Computed values

PET-OMAD-S (machine-learned potential) gives HfCuZn in Immm a cell volume per atom of 15 Å³ per atom.
LDA+U gives ZnHfO3 in R-3 a cell volume per atom of 11 Å³ per atom.
r²SCAN+SOC predicts that NaLaRuH6 in F-43m has a cell volume per atom of 11 Å³ per atom.
r²SCAN+SOC gives Hf2Sn in P63/mmc a cell volume per atom of 21 Å³ per atom.
DFT (PBEsol) predicts that W3VC4 in P-6m2 has a cell volume per atom of 10 Å³ per atom.
mBEEF predicts that In2SnS in I-42d (+0.75% uniaxial strain along [110]) has a cell volume per atom of 31 Å³ per atom.
SOGGA gives In2Ga2PAs3 in P3m1 a cell volume per atom of 24 Å³ per atom.
r2SCAN meta-GGA gives Zn4S3Se in Pmm2 a cell volume per atom of 20 Å³ per atom.
SevenNet-0+D3(BJ) (machine-learned potential) gives Mg2AgGaSe4 in I-42m a cell volume per atom of 25 Å³ per atom.
PET-MAD-S 1.6 (machine-learned potential) gives LaAl2Si2 in P-3m1 (+1% biaxial strain in the (0001) plane) a cell volume per atom of 22 Å³ per atom.
mBEEF predicts that Sr5Bi2O2 in P4/mmm has a cell volume per atom of 29 Å³ per atom.
In the lab, SiS2 (I-42d) shows a volume of 21.34 Å³/atom (diffraction). DFT (PBEsol) gives SiS2 in P4_2/mnm a cell volume per atom of 17 Å³ per atom.
DFT (PBEsol) predicts that kesterite Cu2ZnSiTe4 has a cell volume per atom of 26 Å³ per atom.
In the lab, CdSe (P63mc) shows a volume of 28.05 Å³/atom (diffraction). DFT (PBEsol) predicts that rock-salt CdSe has a cell volume per atom of 22 Å³ per atom.
DFT (PBEsol) gives Ta2V in P4/nmm a cell volume per atom of 16 Å³ per atom.
MS-PBEl gives Rb2CdF6 in Fm-3m a cell volume per atom of 20 Å³ per atom.
PET-OMat-S (machine-learned potential) gives Mo2Co3Ni in P-6m2 a cell volume per atom of 12 Å³ per atom.
r2SCAN meta-GGA predicts that Ag3SbS2Se2 in C2 has a cell volume per atom of 26 Å³ per atom.
As measured, unstrained AuSn (P63/mmc) has a volume of 22.35 Å³/atom (diffraction). DFT (PBEsol) predicts that δ-AuSn (-2.4% biaxial strain in the (0001) plane) has a cell volume per atom of 22 Å³ per atom.
When MgAgAs (F-43m) is measured, the volume is 20.25 Å³/atom (diffraction). r2SCAN meta-GGA predicts that MgAgAs in P4/nmm has a cell volume per atom of 19 Å³ per atom.
HSE06 hybrid DFT gives Sr3CaN4H2 in P1 a cell volume per atom of 17 Å³ per atom.
HSE06 hybrid DFT predicts that Ba2Cu3O5 in Cmmm has a cell volume per atom of 15 Å³ per atom.
DFT-LDA predicts that SrGaTlS4 in P4/nbm has a cell volume per atom of 23 Å³ per atom.
SevenNet-0 (machine-learned potential) gives Cs3TeO4F in P-43m a cell volume per atom of 28 Å³ per atom.